Benchmark for C4H8N2O5 (Pnma)

### Volume
| source | value | notes |
|---|---|---|
| expt. | 9.26 Å³/atom | 270 K, diffraction |
| expt. | 9.18 Å³/atom | 219 K, diffraction |
| expt. | 9.20 Å³/atom | 220 K, diffraction |
| r2SCAN+rVV10 | 8.4 Å³/atom | calculated |